DFT results

r2SCAN gives RbK3Li12Si4O16 (I4/m) a calculated least direct gap of 5.87 eV.
HSE06 predicts that InSb has a calculated least direct gap of 0.35 eV and a calculated band gap with spin-orbit coupling of 0.08 eV. When InSb (F-43m) is measured, the band gap is 0.17 eV (zincblende, 300 K) and the band gap is 0.16 eV.
HSE06+D3 predicts that ordered Mg0.5Zn0.5Te0.5Se0.5 (R3m) has a calculated least direct gap of 2.66 eV, a density of 4.63 g/cm³ and an energy above competing phases of 73 meV/atom.
HSE06 gives Bi3AsSe3 (R3m) a calculated least direct gap of 0.09 eV and a calculated band gap with spin-orbit coupling of 0.19 eV.
r2SCAN+rVV10 predicts that Sb4SiSe8 (F-43m) has a calculated least direct gap of 1.30 eV.
HSE06 predicts that MgBa2AsP (Cmc21) has a calculated least direct gap of 1.56 eV.
HSE06 predicts that BaSb2B2O7 (R32) has a calculated least direct gap of 4.08 eV and a calculated band gap with spin-orbit coupling of 3.54 eV.
HSE06 gives SiO2 (I-42d) a calculated least direct gap of 7.71 eV. Experiment gives SiO2 (P42/mnm) an optical gap of 8.75 eV (single crystal, 290 K, optical absorption threshold).
HSE06 predicts that In2Sc4O9 (P-3c1) has a calculated least direct gap of 5.43 eV and a calculated band gap with spin-orbit coupling of 5.42 eV.
HSE06 predicts that BaY2O4 (Pnma) has a calculated least direct gap of 4.84 eV and a calculated band gap with spin-orbit coupling of 4.84 eV.
r2SCAN predicts that MnSc2Se4 (Fd-3m) has a calculated least direct gap of 1.29 eV.
HSE06 gives Sc4NiZn3Ag8F28 (P-1) a calculated least direct gap of 4.08 eV.
HSE06 predicts that wolframite-type TaInO4 has a calculated least direct gap of 5.53 eV, a calculated band gap with spin-orbit coupling of 5.33 eV, a density of 8.25 g/cm³ and an energy above competing phases of -54 meV/atom.
HSE06 predicts that In2CuAsTe2 (I-4m2) has a calculated least direct gap of 0.63 eV.
HSE06 predicts that K6CdTe4 (P63mc) has a calculated least direct gap of 2.38 eV. Experiment gives it a band gap of 2.51 eV (powder, optical).
HSE06 gives K4OI2 (I4/mmm) a calculated least direct gap of 2.49 eV.
HSEsol gives Ag2GaBSe4 (I-4) a calculated least direct gap of 1.96 eV, a calculated band gap with spin-orbit coupling of 1.90 eV, a density of 5.97 g/cm³ and an energy above competing phases of 11 meV/atom.
HSE06 predicts that Li3Ta7O19 (P63/m) has a calculated least direct gap of 4.58 eV, a calculated band gap with spin-orbit coupling of 4.34 eV, a density of 7.90 g/cm³ and an energy above competing phases of 59 meV/atom.
HSE06 gives alpha-SrSiO3 (C2/c) a calculated least direct gap of 6.53 eV.
r2SCAN gives BiScO3 (C2/c) a calculated least direct gap of 3.35 eV.
HSE06 gives In3AsSe6 (P-1) a calculated least direct gap of 1.95 eV.
HSE06 predicts that BeSnAsP (Cc) has a calculated least direct gap of 1.55 eV.
HSE06 predicts that ordered ZnGeAs0.5P1.5 (C2) has a calculated least direct gap of 1.94 eV, a calculated band gap with spin-orbit coupling of 1.80 eV, a density of 4.44 g/cm³ and an energy above competing phases of 4 meV/atom.
HSE06+D3 gives Ag2GeSe2S (Cmc21) a calculated least direct gap of 1.46 eV, a calculated band gap with spin-orbit coupling of 1.17 eV, a density of 5.66 g/cm³ and an energy above competing phases of 33 meV/atom.
HSE06 gives GaBiSe3 (Ama2) a calculated least direct gap of 2.01 eV and a calculated band gap with spin-orbit coupling of 1.48 eV.
HSE06 gives KCdAs (P63/mmc) a calculated least direct gap of 0.49 eV.
HSE06 predicts that Pb3GeS4 (Pm) has a calculated least direct gap of 1.82 eV and a calculated band gap with spin-orbit coupling of 1.28 eV.
HSE06 predicts that PdBF5 (P4/n) has a calculated least direct gap of 3.33 eV.
HSE06 predicts that Li2TeCl6 (P-31m) has a calculated least direct gap of 3.43 eV.
HSE06 gives Rb2SrSe2O6 (R-3m) a calculated least direct gap of 5.31 eV and a calculated band gap with spin-orbit coupling of 5.14 eV.
HSE06 gives SmInS3 (Pnma) (remark: 4f levels left out) a calculated least direct gap of 1.93 eV and a calculated band gap with spin-orbit coupling of 1.67 eV.
HSE06 gives ZnCd2Te2Se (Imm2) a calculated least direct gap of 1.39 eV, a calculated band gap with spin-orbit coupling of 1.18 eV, a density of 5.59 g/cm³ and an energy above competing phases of 46 meV/atom.